Q: What does PBEsol give for Pb4CdSTe4 (R-3m) (-0.8% biaxial strain in the (0001) plane) (remark: without LO-TO splitting)?
A: The top zone-centre optical mode is 188 cm-1.

Q: What does PBEsol give for ordered Rb$_{0.5}$K$_{0.5}$AuSe$_{0.5}$S$_{0.5}$ (Amm2) (-1% equibiaxial strain in (001)) (remark: without LO-TO splitting)?
A: The top zone-centre optical mode is 329 cm-1.

Q: What does HSE06 give for SrCu (R-3m) (remark: without LO-TO splitting)?
A: The top zone-centre optical mode is 161 cm-1.

Q: What does r2SCAN give for Mg2CdSn2Te5 (R3m) (remark: without LO-TO splitting)?
A: The top zone-centre optical mode is 256 cm-1.

Task: estimate the r2SCAN result for Ac$_2$CaO$_4$ (I4/mmm) (remark: without LO-TO splitting).
Answer: top zone-centre optical mode 643 cm-1

Task: estimate the r2SCAN result for Hg4CdSe2Te3 (Imm2) (-1% biaxial strain in the (010) plane) (remark: without LO-TO splitting).
Answer: top zone-centre optical mode 173 cm-1

Q: What does r2SCAN give for InAl4PAs4 (R3m) (remark: without LO-TO splitting)?
A: The top zone-centre optical mode is 437 cm-1.

Q: What does MACE-MPA-0 (machine-learned potential) give for AlB$_2$ (P6/mmm) (+2.4% axial strain in the [11-20] direction) (remark: without LO-TO splitting)?
A: The top zone-centre optical mode is 634 cm-1.
Experiment gives unstrained AlB2 (hexagonal AlB2-type, P6/mmm) a highest zone-centre phonon of 980 cm⁻¹ (Raman scattering).

Q: What does AM05 give for ZnSrOTe (P6$_3$mc) (remark: without LO-TO splitting)?
A: The top zone-centre optical mode is 564 cm-1.

Q: What does HISS+SOC give for L12 Pt3Sn (Pm-3m) (+1% biaxial strain in the (111) plane, other dimensions held) (remark: without LO-TO splitting)?
A: The top zone-centre optical mode is 172 cm-1.

Q: What does PBEsol give for ordered Mg$_{1.5}$Zn$_{0.5}$GeO$_4$ (P-3m1) (remark: without LO-TO splitting)?
A: The top zone-centre optical mode is 780 cm-1.

Q: What does PBEsol give for Al$_3$PdTi$_2$ (R-3m) (constrained to the Zr$_2$PdAl$_3$ lattice) (remark: without LO-TO splitting)?
A: The top zone-centre optical mode is 456 cm-1.

Task: estimate the MACE-MPA-0 (machine-learned potential) result for MgCo$_3$C (Pm-3m) (constrained to the Co$_3$ZnC lattice) (remark: without LO-TO splitting).
Answer: top zone-centre optical mode 502 cm-1

Q: What does PBEsol give for rock-salt TiC (Fm-3m) (remark: without LO-TO splitting)?
A: The top zone-centre optical mode is 541 cm-1.

Q: What does r2SCAN give for In$_6$P$_5$As (C222) (remark: without LO-TO splitting)?
A: The top zone-centre optical mode is 332 cm-1.

Task: estimate the PBEsol result for NbTa$_2$Si$_2$ (P4/mbm) (remark: without LO-TO splitting).
Answer: top zone-centre optical mode 472 cm-1